First-principles data

According to PBE, PbZnZr2O6 (space group P4/mmm, No. 123) (remark: doubtful: the gap is so narrow that the bands may be crossed or inverted) has a calculated smallest direct gap of 0.248 eV.
According to LDA, PbGeO2 (space group P4mm) has an elastic constant C13 of 21.65 GPa, an elastic constant C33 of 56.14 GPa, an elastic constant C44 of 28.23 GPa and a Poisson's ratio (Hill average) of 0.278.
At the PBEsol level, GaB2AsSb2 (space group Imm2) (remark: without LO-TO splitting) shows a highest zone-center phonon frequency of 619 cm⁻¹.
At the PBEsol level, PZT 50/50 (space group P4mm, No. 99) (+1.5% [100] uniaxial strain, lateral dimensions fixed) (remark: doubtful) shows a mean electron effective mass of 0.85 electron masses.
At the PBEsol level, ScMg2Se3F (space group P-6m2, No. 187) ((0001) biaxial strain, ε = +1.5%) shows a strain normal to the (0001) plane of -0.899 %.
According to r2SCAN+D3(BJ), a two-dimensional (2D) nanosheet of Bi4Sb2Te9 (+1% equibiaxial in-plane strain) (remark: doubtful) has an ionization potential of 5.38 eV.
At the revPBE level, Pt3NiGe2Si2 (space group Pm, No. 6) ([001] axis strained uniaxially by -1.2%) shows a volume of 15.7 Å³ per atom.
At the revTPSS level, Ge2InSbSe5 (space group R3m) (remark: doubtful: it includes the strain energy of another functional's geometry) shows a formation energy of -0.32 eV per atom.
According to PBEsol, Ba2OS (space group R-3m, No. 166) (under biaxial strain of +2% in the (0001) plane, other dimensions fixed) has an energy relative to the unstrained cell of 7.531 meV/atom and a mean in-plane stress, positive in tension of 2.416 GPa.
At the r2SCAN level, 2H-silver cobalt oxide shows a volume of 10.9 Å³ per atom.
According to SevenNet-l3i5+D3(BJ) (machine-learned potential), ordered InSe0.75S0.25 (space group P3m1, No. 156) has a formation energy of -0.51 eV per atom.
According to PET-MAD-S 1.6 (machine-learned potential), body-centered cubic vanadium (pressurized to 7.5 GPa) has a volume of 12.7 Å³ per atom. Measurements on V (Im-3m) at ambient pressure find a volume of 13.73 Å³/atom (diffraction).
According to PBE, Fe3NiB4 (space group Imm2, No. 44) has a density of states within about 0.2 eV of the Fermi level of 0.494 states/eV per atom, a spin polarisation near the Fermi level of -57.82 % and a largest spin moment on one atom of 1.463 μB.
At the PBE level, otavite (CdCO3) (space group R-3c) shows a hole mass (harmonic mean over directions) of 1.805 m_e.
According to PBEsol, WMo3S3Te5 (space group Pm, No. 6) ((001) biaxial strain, ε = +0.8%) has a calculated smallest direct gap of 0.836 eV.
According to SevenNet-l3i5 (machine-learned potential), Zn4GeSiO8 (space group I-4, No. 82) (+3.6% [001]/[100] shear strain) has an energy relative to the unstrained cell of 2.976 meV/atom and a shear stress of 2.170 GPa.